## ZrMn₆Ge₆ in P6/mmm, Hf at infinite dilution
DFT-r2SCAN results
remark: it replaces Zr; with a chemical potential of -1.88 eV for the replaced atom
enthalpy of solution from the pure element: -1.55 eV

## Ti₅Se₃Te in I4/m, random solid solution
DFT-r2SCAN results
mean atomic volume: 19.5 Å³ per atom

## TbHg in Pm-3m, neutral Tb vacancy, Tb-rich
DFT-r2SCAN results
defect formation enthalpy ΔH_f: 1.66 eV

## strontium dialuminate (SrAl₄O₇) in C2/c
DFT-r2SCAN results
mean atomic volume: 13.1 Å³ per atom
expt.: volume = 13.03 Å³/atom (diffraction)